Formula  Space group  Case  measured  Functional  Remark  Result
YbMn2Ge2  I4/mmm  +0.8% biaxial strain in the (001) plane  YbMn2Ge2 (I4/mmm): ordered moment 3.03 μB (for Mn, at 10 K, by neutron diffraction, on a powder)  GGA-PBEsol  not the ground state; 4f moments left out  N(E) within ~0.2 eV of EF 0.605 states/eV per atom; spin polarization near the Fermi level -26.96 %; largest local spin magnetic moment μ_spin 2.111 μB; strain-induced change in total energy 0.889 meV/atom; ⟨σ∥⟩ (tension positive) 1.299 GPa
Bi4AgNi  P4/mmm, No. 123  lattice fixed to that of NiAgIn4  -  WC  -  N(E) within ~0.2 eV of EF 0.322 states/eV per atom
PdMo5  Cmmm, No. 65  lattice fixed to that of Nb5Pd  -  r²SCAN  -  N(E) within ~0.2 eV of EF 0.988 states/eV per atom
BiSc2Y2Se3  Cmmm, No. 65  lattice fixed to that of Y2Sc2BiTe3  -  SCAN  -  N(E) within ~0.2 eV of EF 0.598 states/eV per atom
Zr2SiC  P6_3/mmc, No. 194  -  -  r2SCAN-L  -  N(E) within ~0.2 eV of EF 0.386 states/eV per atom
SnAg2Pd3  Cmmm, No. 65  -  -  HSE  -  N(E) within ~0.2 eV of EF 0.225 states/eV per atom
In4RhLa2Ge2  I4/mmm, No. 139  lattice fixed to that of La2RhAl4Ge2  -  BEEF-vdW  -  N(E) within ~0.2 eV of EF 0.417 states/eV per atom
AlZnMg2  P4mm, No. 99  -  -  SOGGA  -  N(E) within ~0.2 eV of EF 0.406 states/eV per atom; average electron speed at the Fermi level 8.580 10⁵ m/s; relative energy E_rel (reference: P63/mmc structure) -35.98 meV/atom